Calculated properties

According to PBEsol, Ag4AuSn in No. 12 has a volume of 17.6 Å3/atom.
According to SevenNet-0+D3(BJ) (machine-learned potential), K2AuCoO4 in Amm2 has a volume of 18.8 Å3/atom.
According to PBEsol, Cd3ZnS3Te in No. 6 has a volume of 25.3 Å3/atom.
At the r2SCAN level, Nb2IrSi2 in No. 127 shows a volume of 15.1 Å3/atom.
According to r2SCAN, ordered Ta0.2Nb0.8Mo in No. 123 has a volume of 16.7 Å3/atom.
At the HSE06 level, Zn2AlIn3Si2N8 in C2 shows a volume of 12.1 Å3/atom.
According to r2SCAN, AuCu3-type UAl3 (remark: not the ground state) has a volume of 19.6 Å3/atom. Measurements on it find a volume of 19.23 Å³/atom (diffraction).
At the MACE-MPA-0 (machine-learned potential) level, BaFeSi3 in No. 107 shows a volume of 18.7 Å3/atom.
At the PBEsol level, Rh3InGaS2 in No. 166 shows a volume of 16.5 Å3/atom.
At the r2SCAN level, simple cubic Po shows a volume of 37.2 Å3/atom. When it is measured, the volume is 37.43 Å³/atom (283 K, diffraction).
According to HSE06+D3, InGaSeTe in No. 186 has a volume of 30.7 Å3/atom.
At the r2SCAN level, La2GdAl3F18 in Immm shows a volume of 17.2 Å3/atom.